{"formula": "orthorhombic InGaS2Se", "sg": "No. 36", "case": "uniaxially strained by -2.25% along [010], zero transverse strain", "xc": "r2SCAN+D3(BJ)", "E_strained − E_unstrained [meV per atom]": 1.601, "tension-positive uniaxial stress [GPa]": -1.041}
{"formula": "tetragonal Sc2ZnAl", "sg": "No. 123", "case": "(110) in-plane biaxial strain of +3%", "xc": "AM05", "DOS within ~0.2 eV of E_F [states/eV per atom]": 0.686, "mean carrier speed at the Fermi energy [10⁵ m/s]": 3.391}
{"formula": "tetragonal ScNbGa", "sg": "No. 129", "xc": "DFT-PBEsol", "ΔH_f [eV atom⁻¹]": -0.45}
{"formula": "trigonal MgYAlSn2", "sg": "No. 156", "case": "with the lattice vectors of MgYAlGe2", "xc": "HSE03", "softest optical mode frequency at q = 0 (negative if unstable) [1/cm]": 103.5}
{"formula": "Zr2FeIn", "sg": "P4/mmm", "xc": "DFT-PBEsol", "remark": "without LO-TO splitting", "ω_max(Γ) [1/cm]": 202}
{"formula": "trigonal NbMoS3Se", "sg": "No. 156", "case": "-1.5% uniaxial strain parallel to [11-20]", "xc": "r2SCAN+D3(BJ)", "softest optical mode frequency at q = 0 (negative if unstable) [1/cm]": 26.26}
{"formula": "trigonal LaPbSbO6", "sg": "No. 149", "xc": "SCAN", "mean atomic volume [Å^3/atom]": 14.9}
{"formula": "tetragonal Mg4Zn3O7", "sg": "No. 139", "xc": "DFT-PBEsol", "softest optical mode frequency at q = 0 (negative if unstable) [1/cm]": 91.65, "⟨ε_∞⟩": 4.024, "mean κ_lat (T = 300 K) [W/(m K)]": 11.11, "κ_L perpendicular to c at 300 K [W/(m K)]": 12.68, "lattice thermal conductivity (κ_xx + κ_yy + κ_zz)/3 at 300 K with one isotope per element [W/(m K)]": 11.33, "isotropically averaged refractive index n(λ → ∞)": 2.006, "measured": "Mg4Zn3O7 (alloy, Fm-3m): refractive index = 1.89 (film, at 400 nm, transmission)"}
{"formula": "MoVN2", "sg": "P-6", "xc": "DFT-r2SCAN", "mean atomic volume [Å^3/atom]": 9.3}
{"formula": "orthorhombic Li2ZrO3", "sg": "No. 65", "xc": "DFT-HSE06", "calculated E_g^dir [eV]": 5.837, "measured": "Li2ZrO3 (C2/c): smallest direct gap = 5.5 eV (powder, UV-vis diffuse reflectance)"}
{"formula": "orthorhombic Cd2Ag3", "sg": "No. 71", "case": "-4.5% uniaxial strain parallel to [001]", "xc": "optB88-vdW", "softest optical mode frequency at q = 0 (negative if unstable) [1/cm]": 37.28}
{"formula": "Ba2SrW2O9", "sg": "R-3m", "case": "+1.12% shear strain between [1-100] and [0001]", "xc": "DFT-HSE06", "calculated E_g^dir [eV]": 4.142}
{"formula": "tetragonal TiPd7", "sg": "No. 139", "case": "(100) in-plane biaxial strain of +2.4%", "xc": "DFT-r2SCAN", "DOS within ~0.2 eV of E_F [states/eV per atom]": 0.716, "E_strained − E_unstrained [meV per atom]": 8.324, "mean in-plane normal stress in the tension-positive convention [GPa]": 3.789}
{"formula": "monoclinic NiCuAg3", "sg": "No. 8", "case": "at a pressure of 16 GPa", "xc": "DFT-HSE06", "remark": "without LO-TO splitting", "ω_max(Γ) [1/cm]": 235}
{"formula": "monoclinic Hf2SiGe3N8", "sg": "No. 12", "xc": "SevenNet-l3i5 (machine-learned potential)", "ΔH_f [eV atom⁻¹]": -0.57}
{"formula": "BaWF6", "sg": "Fm-3m", "case": "+1% uniaxial strain along [001]", "xc": "SevenNet-l3i5 (machine-learned potential)", "remark": "without LO-TO splitting", "ω_max(Γ) [1/cm]": 592}